Calculations on beta-brass (CuZn) (Pm-3m) with rev-vdW-DF2 yield an isotropic shear modulus of 31.7 GPa, an isotropic Young's modulus of 87.4 GPa, an isotropic Poisson's ratio of 0.380, an elastic constant C11 of 128 GPa, an elastic constant C12 of 118 GPa and an elastic constant C13 of 118 GPa. When CuZn (Pm-3m) is measured, the shear modulus is 36.9 GPa (298 K, Hill average of single-crystal elastic constants, ultrasonic), the Poisson's ratio is 0.356 (298 K, adiabatic, Hill average of single-crystal elastic constants, ultrasonic), the C11 is 129 GPa (298 K, adiabatic) and the C12 is 109.7 GPa (experiment). When CuZn (bcc) is measured, the Young's modulus is 98.067 GPa (polycrystal). Calculations on laurite (RuS2) with PET-MAD (a learned potential that was trained on r2SCAN), at its own relaxed structure and not DFT's yield a volume of 15 Å³/atom. As measured, RuS2 (Pa-3) has a volume of 14.72 Å³/atom (diffraction). Calculations on CdSiO3 (P21/c) with MACE-MPA-0 (a learned potential that was trained on PBE), at its own relaxed structure and not DFT's yield a volume of 13 Å³/atom. When it is measured, the volume is 12.62 Å³/atom (293 K, diffraction). Calculations on triclinic CuWO4 (P-1) with PBE+D3 yield a bulk modulus of 102 GPa. Experiment gives it a bulk modulus of 139 GPa (triclinic cuproscheelite, high-pressure powder x-ray diffraction). With optB86b-vdW, we obtain for matlockite-type SrClF a lattice constant a of 4.110 Å and a lattice constant c of 6.960 Å. Experimentally, SrClF (P4/nmm) has a = 4.126, c = 6.958 Å (diffraction). Calculations on Ni3Sn4 (C2/m) with optB86b-vdW yield a lattice constant a of 12.206 Å, a lattice constant b of 4.062 Å, a lattice constant c of 5.237 Å and a cell angle β of 105.11 degrees. In the lab, it shows a = 12.214, b = 4.06, c = 5.219 Å (diffraction, on the paper's own axes). With HSEsol, we obtain for Ag8SnSe6 (Pmn21) (remark: it relaxed far from the starting structure) a volume of 22 Å³/atom. Experiment gives it a volume of 22.80 Å³/atom (diffraction). With vdW-DF2, we obtain for YCl3 (C2/m) a lattice constant a of 7.030 Å, a lattice constant b of 12.058 Å, a lattice constant c of 6.460 Å and a cell angle β of 111.36 degrees. Measurements on it find a = 6.92, b = 11.94, c = 6.44 Å (diffraction, on the paper's own axes). With r2SCAN0, we obtain for Cr5Si3 (I4/mcm) a volume of 15 Å³/atom. When it is measured, the volume is 12.18 Å³/atom (diffraction). Calculations on η-Ti4Ni2O with revPBE yield an elastic constant C33 of 260 GPa, an elastic constant C44 of 69.4 GPa and an elastic constant C66 of 69.4 GPa. With optB86b-vdW, we obtain for NaBaP3O9 (P212121) a formation energy of -2.5 eV/atom. Calculations on La3CuGeSe7 (P63) with RPBE yield a formation energy of -1.4 eV/atom.